Lattice constant c: theory against experiment

skippenite (Bi2Se2Te)
- expt.: 29.24 Å (tetradymite type)
- expt.: 29.137 Å (tetradymite-type)
- calculated, rev-vdW-DF2: 29.31 Å
- calculated, HSE06+D3: 30.09 Å
- calculated, r²SCAN+rVV10: 29.81 Å

AuBr (I41/amd)
- expt.: 9.252 Å (diffraction)
- calculated, DFT-PBE: 9.353 Å
- calculated, DFT-r2SCAN: 9.188 Å

Eu4Sb2O (I4/mmm)
- expt.: 17.124 Å
- calculated, DFT-PBEsol: 16.49 Å

EuGe2-type CaSi2
- expt.: 5.2 Å (diffraction)
- calculated, DFT-PBEsol: 4.827 Å
- calculated, DFT-PBE: 4.933 Å
- calculated, DFT-r2SCAN: 4.934 Å